Calculated properties

Zr3V3SiAs2 [P-62m, #189]
functional: MS-PBEl
density of states within about 0.2 eV of the Fermi level: 0.432 states/eV per atom
spin polarisation near the Fermi level: 9.98 %
largest spin moment on one atom: 1.485 μB

Sr3V2O8 [R-3m]
functional: LDA
formation energy: -3.23 eV/atom

r-boron nitride, at 4.5 GPa
functional: r²SCAN+rVV10
remark: doubtful
lattice thermal conductivity along the c axis at 300 K: 31.71 W/(m K)
experiment: BN (hexagonal, P63/mmc) at ambient pressure: thermal conductivity = 3 W/(m K) (along c, approximate value)

LaPt2CuSi2 [P-3m1, #164]
functional: r2SCAN
resistivity times mean free path, ρλ (along c): 20.55 10⁻¹⁶ Ω m²

cubic mercury telluride [F-43m, #216], +1.2% biaxial strain in the (001) plane
functional: PBEsol
volume: 34.8 Å³/atom
experiment: unstrained HgTe (F-43m): volume = 34.01 Å³/atom (diffraction)

Ag3CuIn2 [Pm, #6], +2.25% shear strain between [001] and [010]
functional: LDA
density of states within about 0.2 eV of the Fermi level: 0.258 states/eV per atom
energy relative to the unstrained cell: 1.145 meV/atom
shear stress: 0.834 GPa

MnCoZn4 [P4/mmm], -3% uniaxial strain along [100]
functional: LDA
density of states within about 0.2 eV of the Fermi level: 0.638 states/eV per atom
spin polarisation near the Fermi level: -28.71 %
largest spin moment on one atom: 2.465 μB

Zr2NiAl [Pmm2, #25]
functional: SCAN+rVV10
formation energy: -0.34 eV/atom